First-principles data

When Nb$_3$Ge (Pm$\bar{3}$m) is calculated with r2SCAN meta-GGA, the volume is 17 Å³/atom. Experimentally, Nb3Ge (Pm-3n) has a volume of 17.25 Å³/atom (diffraction).

We ran HSE06 hybrid DFT on AgCuCdSiTe4 (I-4) and found that its volume is 30 Å³/atom.

When ordered ZnSn$_{0.5}$Si$_{0.5}$N$_2$ (I$\bar{4}$) is calculated with PET-MAD-S 1.6 (machine-learned potential), the volume is 12 Å³/atom.

When Cu2HgSnTe4 (I-42m) (+1.5% biaxial strain in the (001) plane) is calculated with r2SCAN meta-GGA, the volume is 31 Å³/atom.

When Cd3HgZn2Te6 (P3m1) (at 1 GPa) is calculated with HISS+SOC, the volume is 32 Å³/atom.

We ran HSE06 hybrid DFT on BeZnSe$_2$ (R$\bar{3}$m) and found that its volume is 17 Å³/atom.

We ran DFT (PBEsol) on ordered GeS$_{0.25}$Se$_{0.25}$Te$_{0.5}$ (R3m) (-0.5% biaxial strain in the (0001) plane) and found that its volume is 23 Å³/atom.

We ran HSE06 hybrid DFT on MgSn$_2$Sb$_2$ (Cmc2$_1$) and found that its volume is 29 Å³/atom.

We ran r2SCAN+D3(BJ) on delafossite YCuO$_2$ (R$\bar{3}$m) (+2% uniaxial strain along [11-20]) and found that its volume is 15 Å³/atom.

When Cu$_3$VSe$_3$Te (R3m) is calculated with DFT (PBEsol), the volume is 22 Å³/atom.

When NaGaS$_2$ (P$\bar{3}$m1) is calculated with r2SCAN meta-GGA, the volume is 18 Å³/atom.

When YInCu2O4 (P-3m1) (1 + 1 superlattice) is calculated with PET-OMAD-S+D3(BJ) (machine-learned potential), the volume is 14 Å³/atom.

When KScSe$_2$ (R$\bar{3}$m) is calculated with PET-OMAD-S (machine-learned potential), the volume is 25 Å³/atom.

When YNi4Al (Cmmm) is calculated with DFT (PBEsol), the volume is 14 Å³/atom.

We ran DFT-LDA on CdAlGaSe$_3$Te (P1) (+3% biaxial strain in the (100) plane) and found that its volume is 27 Å³/atom.

When LaSc2F3At6 (Cm) is calculated with PET-MAD-S 1.6+D3(BJ) (machine-learned potential), the volume is 28 Å³/atom.

We ran HSE06 hybrid DFT on ordered Ga$_{0.5}$Al$_{0.5}$P (R3m) (+0.75% biaxial strain in the (0001) plane) and found that its volume is 21 Å³/atom.

When ordered Hg$_{0.4}$Zn$_{0.6}$S$_{0.4}$Te$_{0.6}$ (Imm2) (-2% uniaxial strain along [100]) is calculated with DFT (PBEsol), the volume is 26 Å³/atom.

We ran r2SCAN meta-GGA on ordered Sr$_{0.5}$Ca$_{0.5}$S (P4/mmm) (-1.5% biaxial strain in the (001) plane) and found that its volume is 25 Å³/atom.

When Sc$_3$Pb (P6$_3$/mmc) is calculated with DFT-LDA, the volume is 22 Å³/atom.

We ran HSE12s on ordered In$_{0.2}$Ga$_{0.8}$Sb (R3m) and found that its volume is 30 Å³/atom.

When Sn$_2$Pb$_3$Si$_3$ (Amm2) is calculated with DFT-LDA, the volume is 29 Å³/atom.

We ran r2SCAN+D3(BJ) on Y$_2$N (R$\bar{3}$m) and found that its volume is 21 Å³/atom.

When Na$_3$HgF$_6$ (R3) (at 8 GPa) is calculated with HSE12s, the volume is 12 Å³/atom.